Computed values

With TPSS, we obtain for Ir [R-3m, rhombohedral] an average volume per atom of 14 Å3/atom. Measurements on Ir (Fm-3m) find a volume of 14.15 Å³/atom (diffraction). Calculations on gamma-InSe [R3m, rhombohedral] with M05 yield a calculated VBM–CBM gap of 2.0 eV. When it is measured, the band gap is 1.32 eV (rhombohedral, indirect). Calculations on Rb₄HCl₃ [Cmmm, orthorhombic] (at 2 GPa) with r2SCAN+D3(BJ)-ATM yield a calculated VBM–CBM gap of 4.4 eV. Calculations on NbTiSe₄ [P2/m, monoclinic] with rVV10 yield a frequency of the lowest Γ-point optical mode (negative values denote imaginary frequencies) of 99.63 1/cm. With HSE, we obtain for Pt₃Nb [P4/mmm, tetragonal] (on the lattice of MoPt3) a calculated VBM–CBM gap of 0.0 eV. With HSE, we obtain for Ga₃Ti₂Hf [P-3m1, trigonal] a calculated VBM–CBM gap of 0.0 eV. With PBEsol0, we obtain for HfS₂ [Pca2₁, orthorhombic] (remark: without LO-TO splitting) a maximum zone-center phonon frequency (no LO-TO splitting) of 393 1/cm. As measured, HfS2 (1T, P-3m1) has a highest zone-centre phonon of 337.4 cm⁻¹ (single crystal, 300 K, Raman scattering). With MS-B86bl, we obtain for TiVAlN [P-6m2] (on the lattice of TiTaAlN) a calculated VBM–CBM gap of 0.0 eV. Calculations on Y6SnSiC2 [Fm-3m] with GGA-PBEsol yield a frequency of the lowest Γ-point optical mode (negative values denote imaginary frequencies) of 48.94 1/cm. With vdW-DF2, we obtain for Al₃InSb₂As₂ [R3m, rhombohedral] a G_Hill of 26.79 GPa, a Hill-averaged Young's modulus of 66.37 GPa, a C11 of 81.79 GPa, a C12 of 24.52 GPa, a C13 of 19.51 GPa and a C33 of 90.56 GPa. With OFR2, we obtain for YSr₂S₃ [P-3m1, trigonal] (on the lattice of Ca2YS3) a calculated VBM–CBM gap of 0.0 eV. Calculations on AgTiHf₂ [P4/mmm, tetragonal] with r²SCAN yield a phonon-limited in-plane resistivity ρab at 300 K of 47.39 μΩ·cm, a ρc (phonon-limited, 300 K) of 91.01 μΩ·cm, an electron-phonon coupling parameter of 0.512 and an average distance an electron travels between collisions at 300 K of 3.472 nm.